DFT results

Q: What does r²SCAN give for Ti6AuIn (space group Pm-3)?
A: The E_form is -0.28 eV per atom.

Q: What does r²SCAN give for Al2CoMn (space group I4/mmm)?
A: The calculated density is 5.56 g/cm³, the decomposition energy ΔEd (compound minus competing phases) is 80 meV per atom, the cohesive energy per atom is 4.14 eV per atom and the total DOS at the Fermi energy is 0.40 per eV per atom.

Task: estimate the r2SCAN with independent particles and G0W0's gap result for Sn2TiO6 (space group P42/mnm) (gap: G0W0, wavelength: 589, thickness: 500).
Answer: polarization-dependent absorption edge shift 0.33 eV, linear absorption coefficient at a wavelength of 589 nm 0.00 per μm, photovoltaic efficiency limit for an absorber thickness of 500 nm 0.0 %, ε∞ (IPA) 4.18 and νd 31.5

Q: What does r²SCAN give for SrZn2As2 (space group P-3m1)?
A: The shear elastic modulus is 38 GPa and the Young's modulus is 95 GPa.

Q: What does r²SCAN give for tetragonal VPbO3?
A: The magnetisation μ_0M computed with the r²SCAN functional is 0.00 T.

Q: What does the tool for HSE06 with many-body dispersion give for orthorhombic silicon diselenide (scheme: MBD, parts: chains)?
A: The interchain Eb (HSE06, no vdW) is -18 meV/Å.

Q: What does r²SCAN give for the (13-3) surface of Mg3Se2S (space group Cc)?
A: The γ_surf is 0.58 J/m².

Q: What does r2SCAN+rVV10 give for Cs3OBr (space group P63/mmc)?
A: The net magnetic moment μ is 0.00 Bohr magnetons per atom.

Q: What does r²SCAN give for Sr2Mg(CO3)3 (space group P31c)?
A: The E_form is -2.35 eV per atom.

Task: estimate the r²SCAN result for Bi2AlTi4 (space group I4/mcm).
Answer: E_form -0.33 eV per atom

Q: What does r²SCAN give for Ga3Ca (space group Pm-3m)?
A: The E_form is -0.29 eV per atom.

Task: estimate the r²SCAN result for Pd2Th3Si4 (space group C2/m).
Answer: bulk modulus B0 128 GPa

Q: What does r²SCAN give for the (101) AlCo4Mn3 surface (space group I4/mmm)?
A: The γ_surf is 2.65 J/m².

Q: What does r²SCAN give for ZnAlAsS (space group R3m)?
A: The net magnetic moment μ is 0.00 Bohr magnetons per atom.

Task: estimate the QSGW result for ZnMg2Te3 (space group Cc).
Answer: calculated energy band gap 3.97 eV

Task: estimate the r2SCAN+rVV10 result for a (010)-oriented surface of liberite (lithium beryllium silicate).
Answer: ionisation energy 6.61 eV

Task: estimate the r2SCAN+U result for Mn2SiO4 (manganese orthosilicate) (space group Pnma).
Answer: maximum local magnetic moment 4.26 Bohr magnetons, saturation magnetic polarisation Js 0.00 T and E(lowest non-FM order) − E(FM) -22.9 meV per magnetic atom
Experimentally, it has an ordered moment of 2.56 μB (tephroite, single crystal, for Mn, 20 K, M1 site, antiferromagnetic component, in applied magnetic field, polarized neutron diffraction).

Task: estimate the r²SCAN result for Sc3TiO6 (space group Ia-3).
Answer: shear elastic modulus 80.4 GPa and Young's modulus 211 GPa

Task: estimate the r²SCAN result for CaBa2SbO5F (space group I4mm).
Answer: average volume per atom 15.4 Å³ per atom

Q: What does r2SCAN, at 300 K with vibrations give for calcite-type GaBO3 (space group R-3c)?
A: The vibrationally corrected r²SCAN volume at 300 K is 8.67 Å³ per atom.
Measurements on it find a volume of 8.53 Å³/atom (100 K, diffraction).

Task: estimate the the Wannier-Mott model (on r2SCAN's masses and permittivity) result for ZnHgMg2Se4 (space group I-42m) (remark: by the Wannier-Mott model).
Answer: first singlet exciton binding energy using G0W0 levels 0.0426 eV

Q: What does r2SCAN+rVV10 give for FeCaC (space group P4/nmm) (remark: the magnetic order is undecided)?
A: The maximum local magnetic moment is 1.11 Bohr magnetons, the saturation magnetic polarisation Js is 0.00 T, the modulus of the electron spin polarization P(EF) is 0.00 % and the E(lowest non-FM order) − E(FM) is -2 meV per magnetic atom.

Q: What does r²SCAN give for Mg4Bi2O9 (space group P-3c1)?
A: The bulk modulus B0 is 141 GPa.

Task: estimate the r2SCAN+rVV10 result for Al2S3 (aluminum sulfide) (space group Imm2).
Answer: shear elastic modulus 25 GPa and Young's modulus 63 GPa